{"compound": "Fe2Ni", "space_group": "I4/mmm, #139", "system": "Cr_{Fe} defect, 25% Cr doping, -2% biaxial strain in the (001) plane", "method": "PBE", "remark": "doubtful", "length of lattice vector a [Å]": 2.439, "cell parameter along the c axis [Å]": 11.29, "avg. dopant–NN distance (12 neighbors) [Å]": 2.519, "relative change in mean atomic volume [%]": -0.073}
{"compound": "TaNbAs4", "space_group": "Cm", "method": "MACE-MPA-0 (machine-learned potential)", "formation enthalpy [eV/atom]": -0.51}
{"compound": "InN2Y", "space_group": "I4_1/amd, #141", "method": "HSE06", "calculated electronic band gap [eV]": 2.29}
{"compound": "ordered GaTe0.5Se0.5", "space_group": "P-3m1, #164", "method": "PBE+D3(BJ)", "remark": "without LO-TO splitting", "highest-frequency Γ mode without LO–TO splitting [cm⁻¹]": 289}
{"compound": "InAlP2", "space_group": "P3m1", "system": "Pb substituting for Al, 1 in 9", "method": "PBE", "length of lattice vector a [Å]": 4.083, "cell parameter along the c axis [Å]": 6.683, "avg. dopant–NN distance (4 neighbors) [Å]": 2.736, "relative change in mean atomic volume [%]": 2.447}
{"compound": "ordered ZnGa0.5Al1.5O4", "space_group": "R-3m, #166", "system": "Li_{Zn} defect, substitution level 1/4", "method": "PBE+D3(BJ)", "remark": "doubtful: it includes the strain energy of another functional's geometry", "energy of substitution [eV]": 0.94}
{"compound": "ordered Mg0.5Hg0.5S", "space_group": "P-4m2, #115", "method": "PBE", "length of lattice vector a [Å]": 4.156, "cell parameter along the c axis [Å]": 5.759}
{"compound": "BaMg2Tl", "space_group": "Fm-3m, #225", "system": "(110)-oriented surface, 8.1 Å thick film", "method": "PBE+D3(BJ)", "work function [eV]": 3.10}
{"compound": "orthorhombic MgSiN2", "space_group": "Pna21", "method": "LDA", "length of lattice vector a [Å]": 5.246, "cell parameter along the b axis [Å]": 6.421, "cell parameter along the c axis [Å]": 4.960, "observed": "a = 5.282, b = 6.459, c = 4.986 Å (293 K, powder XRD, on the paper's own axes)"}
{"compound": "GeSi2", "space_group": "P-3m1, #164", "method": "HSEsol", "calculated largest spacing between adjacent energy levels near the Fermi level [eV]": 0.932, "calculated energy gap between occupied and unoccupied states [eV]": 0.932}
{"compound": "monoclinic GaInO3", "method": "TPSS", "formation enthalpy [eV/atom]": -1.69}
{"compound": "Al3NiPtTi", "space_group": "Amm2, #38", "method": "SevenNet-l3i5 (machine-learned potential)", "remark": "doubtful: it relaxed to a cell whose proportions differ from the given one's by over 8%", "V/N [Å³/atom]": 14.2}
{"compound": "hexagonal trisodium bismuthide", "space_group": "P6_3/mmc, #194", "system": "(0001)-oriented surface, 19.3 Å thick film", "method": "PBE", "ionization potential [eV]": 2.81}
{"compound": "GeMg5", "space_group": "R32, #155", "method": "PBE+D2", "remark": "doubtful", "density of states within about 0.4 eV of the Fermi energy [states/eV per atom]": 0.470}
{"compound": "Cr2MgNiO8", "space_group": "C2/m, #12", "method": "PBE+U", "harmonic mean of the directional hole effective masses [m0]": 1.606, "maximum atom-resolved spin moment [Bohr magnetons]": 1.671}
{"compound": "HfRu", "space_group": "R-3m, #166", "method": "PBEsol", "ρ0λ along c [10⁻¹⁶ Ω m²]": 19.98}
{"compound": "HfMoN2", "space_group": "P-6m2, #187", "system": "(11-20)-oriented surface, 4.4 Å thick film", "method": "PBE", "work function [eV]": 3.48}
{"compound": "cubic Laves phase Al2Sc", "system": "neutral Al_{Sc} defect, 24-site supercell", "method": "PBE", "density of states within about 0.4 eV of the Fermi energy [states/eV per atom]": 0.515}
{"compound": "aluminium nitride", "system": "(10-10)-oriented surface, 16.1 Å thick film", "method": "LDA", "γ_surf [J m⁻²]": 2.49}
{"compound": "Mg4ZrTiO8", "space_group": "C2/m", "method": "PBEsol", "length of lattice vector a [Å]": 10.50, "cell parameter along the b axis [Å]": 5.991, "cell parameter along the c axis [Å]": 6.133}
{"compound": "rhombohedral elemental antimony", "system": "(0001)-oriented surface, 7.4 Å thick film", "method": "PBEsol", "remark": "doubtful", "density of states within about 0.2 eV of the Fermi energy [states/eV per atom]": 0.089}
{"compound": "AsLiN4NaP", "space_group": "I-4, #82", "method": "AM05", "calculated largest spacing between adjacent energy levels near the Fermi level [eV]": 4.068, "calculated energy gap between occupied and unoccupied states [eV]": 4.068}
{"compound": "AlInO3", "space_group": "R3c, #161", "system": "(11-20)-oriented surface, 7.7 Å thick film", "method": "SevenNet-l3i5 (machine-learned potential)", "γ_surf [J m⁻²]": 1.17}
{"compound": "PdSeTe", "space_group": "P3m1, #156", "method": "PBE", "density of states within about 0.4 eV of the Fermi energy [states/eV per atom]": 0.473}
{"compound": "AlCu", "space_group": "R-3m, #166", "system": "(11-20)-oriented surface, 9.7 Å thick film", "method": "PBE", "γ_surf [J m⁻²]": 1.10}
{"compound": "O2SZn3", "space_group": "Cmc2_1, #36", "system": "(110)-oriented surface, 10.2 Å thick film", "method": "HSE06@PBE", "calculated electronic band gap [eV]": 3.17}
{"compound": "Si2CGe", "space_group": "R3m", "system": "neutral Ge-on-Si antisite (next to 1 C), 28-atom cell", "method": "rSCAN", "density of states within about 0.4 eV of the Fermi energy [states/eV per atom]": 0.083}
{"compound": "ordered Hf0.5Zr0.5O2", "space_group": "Pc, #7", "system": "(010)-oriented surface, 15.9 Å thick film", "method": "PBEsol", "ionization potential [eV]": 7.14}
{"compound": "NiPd", "space_group": "R-3m, #166", "system": "neutral V_{Pd} defect, 32-site supercell", "method": "PBE", "mean radial displacement of the defect's first coordination shell (positive outward) [Å]": -0.055, "maximum host-atom displacement [Å]": 0.069}
{"compound": "Mo2Ta2W", "space_group": "Fmmm, #69", "system": "(010)-oriented surface, 4.6 Å thick film", "method": "r²SCAN", "work function [eV]": 4.61}
{"compound": "nickel disulphide", "space_group": "Pnma, #62", "system": "(001)-oriented surface, 5.5 Å thick film", "method": "WC", "work function [eV]": 5.06}
{"compound": "NZr2", "space_group": "P4_2/mnm, #136", "system": "(001)-oriented surface, 8.2 Å thick film", "method": "r2SCAN+rVV10", "work function [eV]": 3.13}